Formula  Symmetry  Case  Theory  Remark  Computed E_gap [eV]  measured
Ge4SiC3  R3m  -  HSE06  -  0.00  -
antiperovskite Sr3GeO  Pnma  -2.4% uniaxial strain parallel to [010]  evGW0@r2SCAN  doubtful: the k-mesh, or the interpolation on it, may be too coarse  0.71  -
PdCu2Sn4  C2/m  -  HISS  -  0.00  -
Sn2TiO4  P42/mbc  +4.5% biaxial strain in the (001) plane  HSE06  -  2.20  unstrained Sn2TiO4 (P42/mbc): band gap 1.5 eV (powder, surface photovoltage spectroscopy)
Ta8Ru3Zn  P4/mmm  at 12 GPa  HISS+SOC  -  0.00  -
ordered W0.5Mo0.5Se2  P-6m2  P-6m2 site ordering, fraction of unlike pairs = 0%  mBEEF  -  1.26  W0.5Mo0.5Se2 (monolayer, P63/mmc): optical gap 1.57 eV (monolayer, 300 K, photoluminescence)
ordered SrYO2I0.5Br0.5  P4mm  -  HSE06  -  3.81  -
La2FeAlO6  Fm-3m  -  r2SCAN+rVV10  doubtful: the run may have ended in a false, metastable or unconverged electronic or spin state  0.00  -
Sn3Si2GeN8  Cm  at 10 GPa  GW (G0W0@PBEsol)  -  2.49  -
Sc2V2AsP3O16  Cm  spins ferromagnetic  HSE06  -  3.37  -
SnNBr  R-3m  -  DSH  -  2.00  -
Ca2GaO3Br  P4/nmm  at 9 GPa  r2SCAN+rVV10  -  4.05  -
Sb3AsS3  R-3m  under biaxial strain of -0.75% in the (0001) plane  rev-vdW-DF2  -  0.00  -
ordered InTe0.5S0.5  Ima2  (001)-plane biaxial strain: +2.4%, cell clamped out of plane  HSE06  -  0.61  -
YCrFeCoC  Pmmm  -  HISS  -  0.00  -
ordered Bi2Te2Se0.5S0.5  P2/m  -2.25% uniaxial strain parallel to [010]  PBEsol0  -  1.44  -
C4Cl3CoO4Sn  R3  -  HSE06+D3  -  4.46  -
NiN4H6O4  C2/m  -  LDA  -  1.60  -
BaIrRhO6  P-31m  -  HSE06  -  0.00  -
C3H5N9  P-1  +1% biaxial strain in the (001) plane  LDA  -  3.24  -
CH3SiNO  Pnma  (001)-plane biaxial strain: +2%, cell clamped out of plane  HSE06+D3  -  7.19  -
Ti2Al3Co3  R-3m  -  PBEsol  -  0.00  -
In2BAl2P5  I-4m2  -  HSE06  -  1.40  -
TaPd  P4/nmm  under biaxial strain of +3% in the (001) plane  HSE06  -  0.00  -